sodium copper oxide (NaCu₃O₂) (space group R3̄m, rhombohedral), at 2.5 GPa
functional: HSE03
computed lowest direct bandgap: 2.506 eV

ordered Sn₀.₂₅Si₀.₇₅ (space group P4̄m2, tetragonal)
functional: GW (G0W0 from PBE)
computed lowest direct bandgap: 0.876 eV

ordered Mg₀.₅Zn₀.₅O (space group R3̄m, rhombohedral), -2.25% uniaxial strain along [0001]
functional: r²SCAN
computed lowest direct bandgap: 3.859 eV
experiment: Mg0.5Zn0.5O (alloy, P63mc): band gap = 4.5 eV (film)

Zn₃HgS₂Se₂ (space group Pmm2, orthorhombic)
functional: GGA-PBE
computed lowest direct bandgap: 0.578 eV

In2TlScBr6 (space group Fm-3m), at 8 GPa
functional: LDA
computed lowest direct bandgap: 0.963 eV

wurtzite SnC, started as wurtzite
functional: LDA
computed lowest direct bandgap: 0.982 eV

ZrSSe (space group P21/m), on the lattice of SnSSe
functional: LDA
computed lowest direct bandgap: 0.761 eV

Na2TeO3 (space group Pma2)
functional: GGA-PBE
computed lowest direct bandgap: 3.223 eV

Pb₄SSeTe₂ (space group C2/m, monoclinic)
functional: HSE06
computed lowest direct bandgap: 0.817 eV

BiPO4 (space group Cmcm)
functional: LAK
computed lowest direct bandgap: 4.690 eV

InGaSe2, sheet
functional: HSE06+D3(BJ)
computed lowest direct bandgap: 2.314 eV

magnesium osmium hydride (Mg₂OsH₆) (space group Fm3̄m, cubic), -1% biaxial strain in the (111) plane
functional: GGA-PBE
computed lowest direct bandgap: 3.358 eV